Crystal	Symmetry	Case	Functional	Remark	Result	observed
LaMnP2	R-3m, no. 166	-	SCAN+rVV10	doubtful: it includes the strain energy of another functional's geometry	formation energy from the elements -0.95 eV per atom	-
In8AlGaP6Sb4	C2	+4.5% shear strain between [100] and [010]	HSE06	-	average nearest-neighbor distance 2.588 Å; shortest Sb–X distance (X in the first shell) 2.620 Å; maximum first-shell bond length around antimony 2.793 Å	-
Ta5VCr2	I4/mmm, no. 139	-	PBEsol	-	volume 15.5 Å^3/atom	-
C2F6Hg2O6S2	P-1, no. 2	under 1.5 GPa pressure	r2SCAN+D3(BJ)	doubtful	CBM effective mass 6.07 m_e	-
CsLiZrF6	P312, no. 149	under biaxial strain of +3% in the (0001) plane, other dimensions fixed	HSE06	-	average nearest-neighbor distance 2.152 Å; shortest Li–X distance (X in the first shell) 2.136 Å; maximum first-shell bond length around lithium 2.136 Å	-
InGaB2As4	Cm, no. 8	under 5 GPa pressure	SCAN	-	computed energy band gap 0.38 eV	-
LaMnSb2	P4/nmm, no. 129	-	r2SCAN	-	volume 26.7 Å^3/atom	-
CuNiSbS3	P2_12_12_1, no. 19	biaxial ε∥ = +1%, (001) plane	r2SCAN	-	a-axis lattice constant 4.949 Å; b-axis lattice constant 7.511 Å; c-axis length 12.23 Å; D_calc 4.972 g cm⁻³; average nearest-neighbor distance 2.280 Å; shortest Cu–X distance (X in the first shell) 2.271 Å	CuNiSbS3 (P212121): a = 4.9, b = 7.422, c = 12.508 Å (X-ray diffraction, on the paper's own axes); unstrained CuNiSbS3 (lapieite, P212121): density 4.966 g/cm³ (calculated from X-ray cell)
Mn3C4	Immm	on the lattice of Mn3B4	r2SCAN	-	computed energy band gap 0.00 eV	-
SnSi2C2	R3m	-	HSE06	-	computed energy band gap 0.00 eV	-
BaYSe2F	P4/mmm, no. 123	-	r2SCAN	-	hole eff. mass (directional harmonic avg.) 0.473 m_e; Voigt–Reuss–Hill shear modulus 33.76 GPa; E_VRH 85.27 GPa; C11 125.7 GPa; C12 31.38 GPa	-
POBr3	Aem2, no. 39	-	LDA+U	-	CBM effective mass 1.56 m_e	-
ScNb2O6	P2_1, no. 4	+2% uniaxial deformation along [100]	HSE06	-	near-Fermi-level density of states (DOS, window half-width ≈ 0.4 eV) 0.216 states/eV per atom	-
Zr2VMnGe2	P-4m2	-	r2SCAN	doubtful	computed energy band gap 0.00 eV	-
PbCd2SnSe4	C2, no. 5	-	PET-OMAD-S (machine-learned potential)	-	K0 57 GPa	-
Sc2PSe	Pmmn, no. 59	at the lattice parameters of Sc2AsSe	r2SCAN	-	K0 77 GPa	-
Si2H2Cl4	P2_1/c, no. 14	-	PET-OMat-S (machine-learned potential)	doubtful: it includes the strain energy of another functional's geometry	formation energy from the elements -0.90 eV per atom	-
InTlH6	Fm-3m, no. 225	-	LDA	-	Debye temperature (elastic) 300.1 K	-
Pd2Si	P63/mmc	-	SevenNet-l3i5 (machine-learned potential)	without LO-TO splitting	maximum zone-center phonon frequency (no LO-TO splitting) 330 cm^-1	-
SrZrFe4Ge4	C2/m, no. 12	nonmagnetic calculation	LDA	doubtful: it includes the strain energy of another functional's geometry	total energy with respect to the ferromagnetically initialised solution 43.30 meV per Fe atom	-
orthorhombic WP	-	-	r2SCAN	-	a-axis lattice constant 5.739 Å; b-axis lattice constant 3.270 Å; c-axis length 6.206 Å; D_calc 12.25 g cm⁻³; average nearest-neighbor distance 2.462 Å; shortest W–X distance (X in the first shell) 2.462 Å	a = 5.732, b = 3.249, c = 6.225 Å (single crystal, 120 K, single-crystal XRD, on the paper's own axes), density 12.3 g/cm³ (MnP-type)
Zr4RhCu	Cmmm, no. 65	-	PET-MAD-S 1.6 (machine-learned potential)	-	wavenumber of the lowest-lying optical phonon at the Brillouin zone centre (negative if imaginary) 54.32 cm^-1	-
CoRhNi4Zn2C2	I4/mmm, no. 139	-	rev-vdW-DF2	doubtful: it includes the strain energy of another functional's geometry	formation energy from the elements -0.08 eV per atom	-
rocksalt ZnS	Fm-3m, no. 225	-	r2SCAN	-	D_calc 4.985 g cm⁻³; average nearest-neighbor distance 2.532 Å; a-axis lattice constant 5.064 Å; average distance from the Zn site to its 6 nearest neighbors 2.532 Å	ZnS (α (hexagonal), P63mc): density 4.09 g/cm³ (theoretical density)